DFT results

formula, space group, system, method, remark, result, observed
orthorhombic S, "Pbam, orthorhombic", -, r²SCAN+rVV10, -, DOS within ~0.2 eV of EF 0.461 states/eV per atom; Fermi velocity averaged over the Fermi surface 7.792 10⁵ m/s, -
rhombohedral LiAuTa2O6, "R3, rhombohedral", -, SevenNet-l3i5 (machine-learned potential), -, K0 118 GPa, -
infinite-layer CaCuO2, -, -, WC, -, K0 136 GPa, bulk modulus 96 GPa
TaSbO5, I4mm, -, revTPSS, doubtful, orientationally averaged effective hole mass (harmonic average) 1.422 mₑ, -
orthorhombic Mn2Fe3Ni3, "Pmm2, orthorhombic", -, DFT (LDA), doubtful, DOS within ~0.2 eV of EF 1.208 states/eV per atom; spin polarisation of the electronic states near the Fermi level 10.09 %; max. atomic spin moment ms 2.153 μ_B, -
orthorhombic BaV4P4, "Cmce, orthorhombic", -, DFT-PBE, -, enthalpy of formation 0.0 eV atom⁻¹, -
2H-SnS2, P-3m1, +1% biaxial strain in the (0001) plane, MACE-MPA-0+D3(BJ) (machine-learned potential), without LO-TO splitting, highest Γ-point phonon frequency 313 cm⁻¹, "unstrained SnS2 (P-3m1): highest zone-centre phonon 339 cm⁻¹ (single crystal, room-temperature far-infrared reflectivity)"
Mg2ZnO3, P-3m1, -2.4% biaxial strain in the (0001) plane, DFT (LDA), -, E_strain 13.60 meV/atom; average in-plane stress (tensile positive) -10.21 GPa, -
monoclinic BiSbSeTe2, "C2/m, monoclinic", -, PBE+D3, -, atomic volume 33 A^3/atom, -
orthorhombic HfSi, "Cmmm, orthorhombic", "input structure: Cmmm, No. 65", DFT-PBEsol, -, calculated band gap 0.0 eV, -
rhombohedral PbHgI4, "R-3m, rhombohedral", -, DFT (LDA), -, min. optical phonon freq. at Γ (imag. as negative) 15.16 cm⁻¹, -
monoclinic ordered Ga0.25Al0.75As0.25Sb0.75, "Cm, monoclinic", "(100) in-plane biaxial strain of +2%, no out-of-plane cell relaxation", DFT (LDA), doubtful: the gap is so narrow that the bands may be inverted, orientationally averaged effective hole mass (harmonic average) 0.085 mₑ, -
CuAu-I ordered In0.5Ga0.5As, -, -, PET-OMAD-S (machine-learned potential), -, atomic volume 25 A^3/atom, -
tetragonal ordered Sn0.125Ge0.125Si0.75, "P-42m, tetragonal", uniaxial strain ε = +0.75% along [110], rSCAN, -, calculated Eg^dir 0.328 eV, -
MoSSe, -, atomically thin sheet, GFN1-xTB (tight binding), -, in-plane ⟨Y2D⟩ 76.28 N/m, -
monoclinic IrNi3Si4, "Cc, monoclinic", uniaxial strain ε = -0.8% along [001], GFN1-xTB (tight binding), -, E_strain 0.299 meV/atom; applied uniaxial stress (σ > 0 for tension) -0.981 GPa, -